Compound, Symmetry, expt., Functional, Remark, Result
zinc-blende cadmium(II) selenide, -, "band gap = 1.7 eV (zincblende, 300 K)", HSEsol, -, computed band-gap energy 1.41 eV
L12 NbRh3, -, volume = 14.43 Å³/atom (diffraction), BLYP, -, atomic volume 15.4 Å^3/atom
ZnSeO3 (zinc selenite), "Pbca, orthorhombic", "a = 6.225, b = 11.976, c = 7.188 Å (diffraction, on the paper's own axes)", revPBE, it relaxed far from the starting structure, cell parameter a 7.509 Å; lattice constant b 11.614 Å; lattice constant c 7.911 Å
eulytine (bismuth orthosilicate), -, -, LAK, -, compression modulus 63 GPa
A15 trivanadium silicide, "Pm-3n, cubic", -, LDA, -, site-resolved spin magnetic moment of V 0.00 μB
euclase (BeAlSiO4(OH)), -, -, r2SCAN0, -, computed band-gap energy 8.85 eV
BaAl4Se7, "Pc, monoclinic", -, B3LYP, -, computed direct band gap 3.61 eV
Ag2MoI4O14, "C2/c, monoclinic", -, r2SCAN0, -, cell parameter a 12.609 Å; lattice constant b 5.673 Å; lattice constant c 17.528 Å; β angle 99.59 °